Simulation summary

α-HgS, at 0.5 GPa | LDA (remark: doubtful) | conduction-band effective mass 0.34 m_0 [experiment: HgS (zinc blende, F-43m) at ambient pressure: electron mass = 0.05 m_e]
hexagonal Laves phase Mn2Co3Ge in P6_3/mmc | r2SCAN | bulk modulus B 145 GPa
Hf2TiSiC4 in P3m1, P3m1 order with 30% unlike pairs | LDA (remark: doubtful: it includes the strain energy of another functional's geometry) | formation energy per atom -0.17 eV atom⁻¹
ordered GaTe0.5S0.5 in P4/mmm, at 4 GPa | rSCAN | DOS within ~0.2 eV of E_F 0.313 states/eV per atom | average Fermi velocity 9.465 10⁵ m/s
TaRu2Al5 in I4/mmm, at 6 GPa | r2SCAN | second-order elastic constant C33 243.4 GPa | second-order elastic constant C44 115.4 GPa | VRH Poisson's ratio 0.261 | aggregate compressional wave velocity V_P 6.439 km s⁻¹ | transverse acoustic velocity v_T in polycrystalline form 3.662 km s⁻¹ | θ_D from elastic constants 499.5 K
In2S3 in Cc, -4.5% uniaxial strain along [010], other dimensions held | mBEEF | directionally averaged hole effective mass (harmonic mean) 1.122 m_0
ZnAl2SnN4 in I-42m | PBEsol | conduction-band effective mass 0.20 m_0
TiPdGe in Pnma | r2SCAN | volume per atom 15.5 Å3/atom [experiment: TiPdGe (P-62m): volume = 15.52 Å³/atom (293 K, diffraction)]